According to PET-OMat-S (machine-learned potential), ScInSe2 in P63/mmc (under biaxial strain of +2% in the (0001) plane) (remark: without LO-TO splitting) has a maximum zone-center phonon frequency (no LO-TO splitting) of 265 cm-1.

According to r²SCAN, Sn4SSeTe2 in R-3m (at a pressure of 6 GPa) (remark: without LO-TO splitting) has a maximum zone-center phonon frequency (no LO-TO splitting) of 213 cm-1.

According to GGA-PBEsol, In2Al2PAs3 in P-4m2 (under biaxial strain of -1% in the (110) plane) (remark: without LO-TO splitting) has a maximum zone-center phonon frequency (no LO-TO splitting) of 367 cm-1.

According to GGA-PBEsol, L12 TaAl3 (remark: without LO-TO splitting) has a maximum zone-center phonon frequency (no LO-TO splitting) of 338 cm-1.

According to optPBE-vdW, WSSe in C2/m (remark: without LO-TO splitting) has a maximum zone-center phonon frequency (no LO-TO splitting) of 352 cm-1. When WSSe (P3m1) is measured, the highest zone-centre phonon is 422 cm⁻¹ (film, 1 layer, 10 K, Raman).

At the r²SCAN level, Na2SeO4 in I-42m (remark: without LO-TO splitting) shows a maximum zone-center phonon frequency (no LO-TO splitting) of 870 cm-1.

According to GGA-PBEsol, Cu4Si in Cmmm (remark: without LO-TO splitting) has a maximum zone-center phonon frequency (no LO-TO splitting) of 378 cm-1.

According to HSE, Sr6Bi3IBr2 in C2/m (under biaxial strain of +1.5% in the (001) plane) (remark: without LO-TO splitting) has a maximum zone-center phonon frequency (no LO-TO splitting) of 130 cm-1.

According to r²SCAN, SrAg4Sb2 in R-3m (ε_[11-20] = +2%, uniaxial) (remark: without LO-TO splitting) has a maximum zone-center phonon frequency (no LO-TO splitting) of 137 cm-1.

According to r2SCAN+D3(BJ), YMg2SbO6 in R3 (remark: without LO-TO splitting) has a maximum zone-center phonon frequency (no LO-TO splitting) of 705 cm-1.

According to optB88-vdW, LiGaS2 in I-42d (remark: without LO-TO splitting) has a maximum zone-center phonon frequency (no LO-TO splitting) of 394 cm-1.

According to GGA-PBEsol, LuAgO in P4/nmm (remark: without LO-TO splitting) has a maximum zone-center phonon frequency (no LO-TO splitting) of 569 cm-1.

According to r²SCAN, Al4AsS3 in I4/mmm (ε_[001] = +1.2%, uniaxial) (remark: without LO-TO splitting) has a maximum zone-center phonon frequency (no LO-TO splitting) of 286 cm-1.

According to r2SCAN+D3(BJ), Ba4Hf3O10 in I4/mmm (at a pressure of 4 GPa) (remark: without LO-TO splitting) has a maximum zone-center phonon frequency (no LO-TO splitting) of 745 cm-1.

At the MACE-MPA-0 (machine-learned potential) level, Ga3AlSbAs3 in Pmm2 (remark: without LO-TO splitting) shows a maximum zone-center phonon frequency (no LO-TO splitting) of 320 cm-1.

At the r²SCAN level, ordered HgS0.8Se0.2 in R3m (remark: without LO-TO splitting) shows a maximum zone-center phonon frequency (no LO-TO splitting) of 278 cm-1.

At the rVV10 level, InSiTe2S in C2 (at a pressure of 2 GPa) (remark: without LO-TO splitting) shows a maximum zone-center phonon frequency (no LO-TO splitting) of 507 cm-1.

According to r²SCAN, Li2ZnSnTe4 in I-42m (remark: without LO-TO splitting) has a maximum zone-center phonon frequency (no LO-TO splitting) of 327 cm-1.

At the r²SCAN level, PbZn4Te5 in Imm2 (remark: without LO-TO splitting) shows a maximum zone-center phonon frequency (no LO-TO splitting) of 184 cm-1.

At the GGA-PBEsol level, ordered Zr0.5Ti0.5Ni3 in Cmmm (remark: without LO-TO splitting) shows a maximum zone-center phonon frequency (no LO-TO splitting) of 266 cm-1.

According to r²SCAN, CaNbNO2 in P4mm (remark: without LO-TO splitting) has a maximum zone-center phonon frequency (no LO-TO splitting) of 864 cm-1.

At the HSE level, HfAg2 in P4/nmm (remark: without LO-TO splitting) shows a maximum zone-center phonon frequency (no LO-TO splitting) of 165 cm-1.

At the SOGGA level, ordered Cd0.4Zn0.6Te in I-4m2 (remark: without LO-TO splitting) shows a maximum zone-center phonon frequency (no LO-TO splitting) of 194 cm-1.

At the r²SCAN level, Nb3MoRu2 in Cmmm (remark: without LO-TO splitting) shows a maximum zone-center phonon frequency (no LO-TO splitting) of 252 cm-1.

At the r²SCAN level, Cu2InGaTe4 in I-4 (at a pressure of 8 GPa) (remark: without LO-TO splitting) shows a maximum zone-center phonon frequency (no LO-TO splitting) of 234 cm-1.

At the HSE level, anti-CdI2-type Ta2C (under biaxial strain of +0.8% in the (11-20) plane) (remark: without LO-TO splitting) shows a maximum zone-center phonon frequency (no LO-TO splitting) of 680 cm-1.

According to LDA, Na3HF2 in Immm (remark: without LO-TO splitting) has a maximum zone-center phonon frequency (no LO-TO splitting) of 843 cm-1.

At the HSE06+D3(BJ) level, MgZnPb2Br8 in C2/m (-4.5% uniaxial strain along [010]) (remark: without LO-TO splitting) shows a maximum zone-center phonon frequency (no LO-TO splitting) of 253 cm-1.

At the r2SCAN+D3(BJ)-ATM level, Li5PS in P4/mmm (ε_[001] = +1.6%, uniaxial) (remark: without LO-TO splitting) shows a maximum zone-center phonon frequency (no LO-TO splitting) of 493 cm-1.

According to MACE-MPA-0+D3(BJ) (machine-learned potential), CO2 in R-3m (at a pressure of 1.5 GPa) (remark: without LO-TO splitting) has a maximum zone-center phonon frequency (no LO-TO splitting) of 2338 cm-1. Measurements on CO2 (alpha-CO2 (cubic), Pa-3) find a highest zone-centre phonon of 2344 cm⁻¹ (film, 65 K, infrared transmission spectroscopy).

According to GGA-PBEsol, Fr2CuCl5 in P4/mmm (remark: without LO-TO splitting) has a maximum zone-center phonon frequency (no LO-TO splitting) of 302 cm-1.

At the PET-MAD-S 1.6 (machine-learned potential) level, YCu3Ge in P4mm (remark: without LO-TO splitting) shows a maximum zone-center phonon frequency (no LO-TO splitting) of 257 cm-1.